{"compound": "L12 Pd3Sn", "space_group": "Pm-3m", "method": "PET-OMAD-S (machine-learned potential)", "volume [Å³/atom]": 16, "measured": "volume 15.61 Å³/atom (diffraction)"}
{"compound": "Ta8Hg", "space_group": "I4/mmm", "method": "DFT-PBEsol", "volume [Å³/atom]": 18}
{"compound": "Ni2Cu3", "space_group": "Immm", "method": "hybrid DFT (HSE06)", "remark": "doubtful", "spin polarisation near the Fermi level [%]": -22.10}
{"compound": "plutonium trifluoride", "space_group": "P6_3/mmc", "method": "mBEEF", "net magnetic moment [μB/atom]": 1.2}
{"compound": "C13H10P4O5", "space_group": "C2", "method": "PBE0", "calculated band gap [eV]": 3.7}
{"compound": "CaNiO2", "space_group": "P4/mmm", "method": "DFT (r2SCAN)", "remark": "doubtful: the average over energy may be far from the value at the Fermi level itself, and can even change the other way", "density of states within about 0.2 eV of the Fermi level [states/eV per atom]": 0.479}
{"compound": "CrFCl2", "space_group": "Immm", "system": "under biaxial strain of +1% in the (001) plane", "method": "SCAN", "remark": "doubtful", "mean electron effective mass [m_e]": 1.24}
{"compound": "Rh4CuNiAl6", "space_group": "C2/m", "method": "hybrid DFT (HSE06)", "density of states within about 0.4 eV of the Fermi level [states/eV per atom]": 0.251, "shear modulus (Hill average) [GPa]": 87.42, "Young's modulus (Hill average) [GPa]": 227.0, "Poisson's ratio (Hill average)": 0.298, "longitudinal speed of sound in a polycrystal [km/s]": 6.401, "transverse speed of sound in a polycrystal [km/s]": 3.433}
{"compound": "InYAl2N4", "space_group": "P3m1", "system": "-1.5% biaxial strain in the (0001) plane", "method": "evGW@r2SCAN", "calculated smallest direct gap [eV]": 2.645}
{"compound": "Cu4IrNiAl6", "space_group": "P4mm", "method": "SevenNet-l3i5 (machine-learned potential)", "elastic constant C44 [GPa]": 48.82, "Poisson's ratio (Hill average)": 0.405, "longitudinal speed of sound in a polycrystal [km/s]": 4.506, "transverse speed of sound in a polycrystal [km/s]": 1.801, "elastic Debye temperature [K]": 257.0}
{"compound": "cadmium bromide", "space_group": "I-42d", "method": "PBEsol+D3", "calculated band gap [eV]": 2.5, "measured": "CdBr2 (R-3m): band gap 4.5 eV"}
{"compound": "Pt3HgIn2", "space_group": "P4/mmm", "system": "+3% biaxial strain in the (001) plane", "method": "PET-OMAD-S (machine-learned potential)", "volume [Å³/atom]": 17}